rhombohedral Nd₂Ru₃Pd (No. 166) | r2SCAN (remark: 4f levels left out) | calculated bandgap 0.0 eV
orthorhombic La₄O₄Se₃ (No. 38) | optB86b-vdW | calculated bandgap 1.4 eV; vs experimental value: band gap = 1.89 eV (diffuse reflectance)
monoclinic CaLaGa₃O₇ (No. 4) | DD-r²SCANH with spin-orbit coupling | calculated bandgap 6.4 eV
orthorhombic Ga₄S₃ (No. 58) | HSE06 | calculated bandgap 1.4 eV
tetragonal Y₂O₂Te (No. 139) | HSE06 | calculated bandgap 1.6 eV
tetragonal ZnPt(CN)₄ (No. 132) | HSE06 | calculated bandgap 5.5 eV
Mg2AuAlS4 (I-42m) | HSE06 | calculated bandgap 2.8 eV
CuCdF4 (I4/mcm) | r²SCAN+U+rVV10 | calculated bandgap 3.7 eV
orthorhombic Cd₂ZnSe₃ (No. 44) | r2SCAN | calculated bandgap 1.2 eV; vs experimental value: Cd2ZnSe3 (alloy, P63mc): band gap = 1.99 eV (295 K, photoluminescence)
orthorhombic LaNiB₃O₇ (No. 67) | r²SCANh | calculated bandgap 4.5 eV
orthorhombic Tl₂AgNbS₄ (No. 70) | HSE06 with spin-orbit coupling | calculated bandgap 2.5 eV
tetragonal K₂CuTaO₄ (No. 123) | HSE06 | calculated bandgap 3.2 eV
tetragonal InNbO₃ (No. 109) | HSE06 | calculated bandgap 0.5 eV
Ca7BeZr12O32 (Cm) | HSE06 | calculated bandgap 5.2 eV
monoclinic Mg₂TeO₅ (No. 15) | HSE06 | calculated bandgap 4.5 eV
Ga8Sb7As (F-43m) | HSE06 | calculated bandgap 0.3 eV